{"formula": "orthorhombic CdMgZn2O4", "sg": "Amm2", "xc": "PBEsol", "longitudinal speed of sound in a polycrystal [km/s]": 5.407, "transverse speed of sound in a polycrystal [km/s]": 2.300, "elastic Debye temperature [K]": 325.4}
{"formula": "Li4Zn4SbP3", "sg": "P-43m", "xc": "PBEsol", "longitudinal speed of sound in a polycrystal [km/s]": 5.400, "transverse speed of sound in a polycrystal [km/s]": 3.285, "elastic Debye temperature [K]": 423.7}
{"formula": "monoclinic Al2Ga2AsPSb2", "sg": "Pm", "xc": "r2SCAN", "longitudinal speed of sound in a polycrystal [km/s]": 5.143, "transverse speed of sound in a polycrystal [km/s]": 2.977, "elastic Debye temperature [K]": 335.2}
{"formula": "ZB InP", "xc": "GFN1-xTB (tight binding)", "longitudinal speed of sound in a polycrystal [km/s]": 4.716, "transverse speed of sound in a polycrystal [km/s]": 2.331, "elastic Debye temperature [K]": 260.8, "lab value": "longitudinal speed of sound 5.13 km/s (zincblende, 300 K), transverse speed of sound 3.1 km/s, Debye temperature 425 K"}
{"formula": "rock-salt AgBr", "sg": "Fm-3m", "xc": "GFN1-xTB (tight binding)", "longitudinal speed of sound in a polycrystal [km/s]": 3.341, "transverse speed of sound in a polycrystal [km/s]": 1.322, "elastic Debye temperature [K]": 152.2, "lab value": "longitudinal speed of sound 3.06 km/s (low temperature, LA phonon velocity near zone centre), Debye temperature 144 K (298 K, calorimetric, fitted to room-temperature data)"}
{"formula": "GaSb-I", "xc": "rev-vdW-DF2", "remark": "doubtful", "longitudinal speed of sound in a polycrystal [km/s]": 3.821, "transverse speed of sound in a polycrystal [km/s]": 2.161, "elastic Debye temperature [K]": 229.8, "lab value": "longitudinal speed of sound 4.26 km/s (298 K), transverse speed of sound 2.52 km/s, Debye temperature 269 K (from the low-temperature elastic constants, on a single crystal)"}
{"formula": "Ga6P3SbAs2", "sg": "Pm", "xc": "MACE-MPA-0 (machine-learned potential)", "longitudinal speed of sound in a polycrystal [km/s]": 4.971, "transverse speed of sound in a polycrystal [km/s]": 2.772, "elastic Debye temperature [K]": 322.7}
{"formula": "tetragonal In4AsP2Sb", "sg": "P-42m", "xc": "PBEsol", "longitudinal speed of sound in a polycrystal [km/s]": 4.140, "transverse speed of sound in a polycrystal [km/s]": 2.211, "elastic Debye temperature [K]": 241.3}